La3TaPd12 in P4/mmm, #123; DFT-r2SCAN; interband ε2 (0.5 eV) 43; interband ε2 (0.75 eV) 11; interband ε2 (1 eV) 8.0; interband ε2 (1.25 eV) 14; interband ε2 (1.5 eV) 15; interband ε2 (2 eV) 24
CaPd3O4 in Pm-3n, #223; DFT-r2SCAN; states at the Fermi level per eV per atom of its element (Ca 3d) 0.003; states at the Fermi level per eV per atom of its element (Pd 4d) 0.26; states at the Fermi level per eV per atom of its element (O 2p) 0.048
HfZrS in P3m1, #156; DFT-r2SCAN; bulk modulus 133 GPa
Ta4AuC2P in P-6m2, #187; DFT-r2SCAN; elastic constant (C11) 393 GPa; elastic constant (C12) 136 GPa; elastic constant (C13) 174 GPa; elastic constant (C33) 418 GPa; elastic constant (C44) 124 GPa
Cu6OF11 in Amm2, #38; DFT-r2SCAN; magnetisation 0.28 T; spin polarisation at Fermi level -100 %
alpha-NaFeO2-type KBiS2; DFT-HSE06; calculated band gap 2.14 eV [observed: band gap = 1.55 eV (powder, diffuse reflectance)]
AgCrHfS4 in Cm; DFT-r2SCAN; calculated least direct gap 1.29 eV; calculated band gap with spin-orbit coupling 1.18 eV
Ba2InUO6 in I4/m, #87; r²SCAN+U; largest spin moment within a sphere 0.89 μB
TlOs(PO4)2 in P-3, #147; DFT-r2SCAN; calculated band gap 1.09 eV
Zr2Cr2Si2C in C2/m, #12; DFT-r2SCAN; plasma frequency 2.42 eV; rms Fermi velocity 2.83 ×10⁵ m/s; resistivity times mean free path 25.6 ×10⁻¹⁶ Ω m²; lowest plasma frequency 2.01 eV; highest plasma frequency 2.87 eV; resistivity times mean free path along best axis 19.2 ×10⁻¹⁶ Ω m²
YRhPdSi2 in I-4m2, #119; DFT-r2SCAN; states at the Fermi level per eV per atom of its element (Y 4d) 0.66; states at the Fermi level per eV per atom of its element (Rh 4d) 0.75; states at the Fermi level per eV per atom of its element (Pd 4d) 0.38; states at the Fermi level per eV per atom of its element (Si 3p) 0.34
Fe3In2S2 in R-3m; DFT-r2SCAN; interband ε2 (3 eV) 7.9; interband ε2 (5 eV) 6.8